| compound | space group | case | method | remark | result | measured |
|---|---|---|---|---|---|---|
| Ba4Mg3Ag(110) slab | P4/mmm | 8.9 Å film | HISS | doubtful: it includes the strain energy of another functional's geometry | surface energy 0.44 J/m2 | - |
| CuC4N2H4Cl2 | C2/m | nanosheet, 3 layers | r2SCAN+D3(BJ)-ATM | - | hole mass (harmonic mean over directions) 1.536 m_e; largest spin moment on one atom 0.610 μB | - |
| LiFeAl2O6 | C2/m | Co substituting for Fe, 1 in 5 | PBEsol+SOC | not the ground state | net spin moment of the cell 13.99 μB; largest spin moment on one atom 2.350 μB; largest orbital moment on one atom, in size 0.087 μB | - |
| SnSiBi2Te6 | P31m | - | mBJ | - | hole mass (harmonic mean over directions) 0.428 m_e | - |
| Fe5CoNi4(110) slab | P4/m | 7.9 Å film | HISS | doubtful: the cells may be in different spin or electronic states, so their differences needn't come from the stated change | net moment 2.12 μB/atom | - |
| YPd5Sn | P4/mmm | neutral Y-on-Sn antisite, 28-atom cell | mBEEF | - | density of states within about 0.4 eV of the Fermi level 0.265 states/eV per atom | - |
| BaRu2O6 | Pbam | (100) surface, 6.0 Å film | HSE06 | - | work function 4.37 eV | - |
| Mg2CdZnSe4(010) slab | Cm | 8.3 Å film | HSE06 | - | mean distance to the nearest neighbour 2.490 Å; distance between the film's outermost nuclei 6.973 Å; shortest distance between two atoms 2.383 Å | - |
| HfMnIr2 | Fm-3m | (110) surface, 8.9 Å film | PBEsol | - | theoretical band gap 0.00 eV | - |
| SrMgSn(100) slab | Pnma | 4.0 Å film | r2SCAN+rVV10 | - | theoretical band gap 0.00 eV | - |
| RhClI2 | C2/m | - | HSE12s | - | theoretical smallest direct gap 2.274 eV; hole mass (harmonic mean over directions) 1.112 m_e | - |
| LaPdP | P63/mmc | Ca substituting for La, 1 in 8 | r2SCAN | doubtful | density of states within about 0.4 eV of the Fermi level 0.187 states/eV per atom | - |
| plutonium ditelluride(001) slab | P4/nmm | 8.7 Å film | BEEF-vdW | - | net moment 1.70 μB/atom | - |
| SnTiO3 | P-1 | V substituting for Ti, 1 in 6 | r2SCAN+rVV10 | - | theoretical widest gap near the Fermi level 0.548 eV; theoretical gap between filled and empty levels 0.548 eV | undoped SnTiO3 (R-3): band gap = 1.82 eV (powder, diffuse reflectance) |
| stannite-type Cu2CdSiTe4 | - | point defect Bi_Cu, 1 in 8 | HSE06 | - | theoretical widest gap near the Fermi level 0.791 eV; theoretical gap between filled and empty levels 0.000 eV | - |
| ordered TaW0.8Mo0.2 | P4/mmm | - | PBEsol | - | density of states within about 0.2 eV of the Fermi level 0.680 states/eV per atom; shear modulus (Hill average) 81.75 GPa; Young's modulus (Hill average) 222.0 GPa; elastic constant C11 385.9 GPa; elastic constant C12 194.2 GPa; elastic constant C13 199.6 GPa | - |